orthorhombic Cs₂ZrO₃ in Cmcm, No. 63; r²SCAN+rVV10; V/N: 21.3 Å³/atom
La3AlGe3 in Imm2; r²SCAN+rVV10; V/N: 25.4 Å³/atom
sillenite-type Bi₁₂GeO₂₀; DFT-r2SCAN; V/N: 16.0 Å³/atom [observed: volume 15.82 Å³/atom (diffraction)]
tetragonal Mo₂₇N in I4/mmm, No. 139, no spin; DFT-r2SCAN; V/N: 15.4 Å³/atom
hexagonal DyPdZn in P-62m, No. 189; DFT-r2SCAN; V/N: 19.2 Å³/atom
triclinic Ca₄ZrTi₃O₁₂ in P-1, No. 2; DFT-HSE06; V/N: 11.5 Å³/atom
hexagonal InTaS₂ in P-6m2, No. 187; r²SCAN+rVV10; V/N: 19.9 Å³/atom
monoclinic MgRh₂Te₄ in C2/m, No. 12; DFT-r2SCAN; V/N: 26.1 Å³/atom
(NH4)2C4O6N8·2H2O in P-1; r²SCAN+rVV10; V/N: 9.0 Å³/atom [observed: volume 9.45 Å³/atom (173 K, diffraction)]
monoclinic Co₁₆Ru₄₇Hg in Cm, No. 8; DFT-r2SCAN; V/N: 12.9 Å³/atom
cubic SrTiO₃; r²SCAN+U; V/N: 12.0 Å³/atom [observed: volume 11.91 Å³/atom (diffraction)]
hexagonal ThRu₃B₂ in P6/mmm, No. 191; DFT-r2SCAN; V/N: 13.5 Å³/atom [observed: volume 13.54 Å³/atom (diffraction)]
monoclinic MoTe₁₆Se₇O₅₆ in Cm, No. 8; HSE06+D3; V/N: 15.1 Å³/atom
tetragonal Ti₂NbMo₂ in I4/mmm, No. 139; DFT-r2SCAN; V/N: 16.6 Å³/atom
monoclinic FeGe₈As₇Te₂₀ in Cm, No. 8; r²SCAN+rVV10; V/N: 27.3 Å³/atom
orthorhombic InAl₂N₃ in Cmc2₁, No. 36; DFT-r2SCAN; V/N: 11.8 Å³/atom
cubic Ba₄TiBi₄ in P-43n, No. 218; r²SCAN+rVV10; V/N: 41.9 Å³/atom
trigonal BaCa₂I₆ in P-31m, No. 162; DFT-r2SCAN; V/N: 46.3 Å³/atom
orthorhombic ScTi in Pbcm, No. 57; DFT-r2SCAN; V/N: 21.5 Å³/atom
orthorhombic Bi₅Nb₃O₁₅ in Pnc2, No. 30; r²SCAN+rVV10; V/N: 14.1 Å³/atom
orthorhombic La₃LuSe₆ in Pnnm, No. 58; DFT-r2SCAN; V/N: 27.4 Å³/atom [observed: volume 26.68 Å³/atom (193 K, diffraction)]
orthorhombic Ru₇IrO₁₆ in Immm, No. 71; DFT-r2SCAN; V/N: 10.5 Å³/atom
rhombohedral CaTi(BO₃)₂ in R-3, No. 148; DFT-r2SCAN; V/N: 10.4 Å³/atom
tetragonal HfIn in P4/mmm, No. 123; r²SCAN+rVV10; V/N: 21.1 Å³/atom
Na6ZnS4 in P63mc; r²SCAN+rVV10; V/N: 21.1 Å³/atom
Y₂Mo₂O₇ pyrochlore; DFT-r2SCAN; V/N: 12.3 Å³/atom [observed: volume 12.17 Å³/atom (diffraction)]
cubic Bi₂Sn₂O₇; r²SCAN+rVV10; V/N: 13.5 Å³/atom
monoclinic La₂₄ScTi₇O₄₈ in Cm, No. 8; r²SCAN+U; V/N: 16.1 Å³/atom
monoclinic Y₂ZrO₅ in P2₁/c, No. 14; PBE0; V/N: 13.3 Å³/atom
orthorhombic CsHgScTe₃ in Cmcm, No. 63; r²SCAN+rVV10; V/N: 34.8 Å³/atom
orthorhombic MgCdGa in Pnma, No. 62; r²SCAN+rVV10; V/N: 20.0 Å³/atom
rhombohedral Sc₃VO₆ in R-3, No. 148; r²SCAN+U; V/N: 11.5 Å³/atom